Formula  Symmetry  System  Method  Remark  Result  experiment
rhombohedral NaCuTaNbO6  R3  -  DFT (LDA)  doubtful  hole mass (harmonic mean over directions) 3.492 m_e  -
rhombohedral KBiO2  R-3m  -  DFT-PBE  -  lowest optical phonon at the zone centre (negative if imaginary) -67.11 cm⁻¹; mean electronic relative permittivity 5.350; long-wavelength refractive index (mean over directions) 2.313  -
trigonal ordered Si0.5Ge0.5  P3m1  -  PET-MAD-S 1.6 (machine-learned potential)  -  formation energy 0.02 eV per atom  -
orthorhombic La3Si2N3O4  Immm  -  HSE03  -  calculated band gap 1.90 eV  -
ZrSnSSe3  P3m1  -1% biaxial strain in the (0001) plane  PBE+D3(BJ)  -  strain normal to the (0001) plane 0.575 %  -
orthorhombic MoAg  Cmmm  (010) biaxial strain, ε = +1.2%  LAK  -  density of states within about 0.2 eV of the Fermi level 0.718 states/eV per atom; mean Fermi velocity 5.537 10⁵ m/s  -
cubic LiMg2Ag  Fm-3m  uniaxially strained by +0.75% along [111]  PW91  -  volume 18.7 Å³ per atom  -
YPbPO  P4/mmm  -  MACE-MPA-0 (machine-learned potential)  -  bulk modulus 96 GPa  -
orthorhombic Al4GeSiS10  Pmn21  (001) biaxial strain, ε = +0.8%  PET-OMat-S (machine-learned potential)  -  volume 22.1 Å³ per atom  -
monoclinic PtPd2NiSi4  Pm  (001) biaxial strain, ε = -1.5%  DFT (LDA)  -  volume 13.6 Å³ per atom  -
LaIrSi3  I4mm  -1% biaxial strain in the (001) plane  DFT (LDA)  -  volume 17.4 Å³ per atom  unstrained LaIrSi3 (I4mm): volume = 17.99 Å³/atom (diffraction)
PdAu3Sn  P3m1  -  revTPSS  -  density of states within about 0.2 eV of the Fermi level 0.415 states/eV per atom  -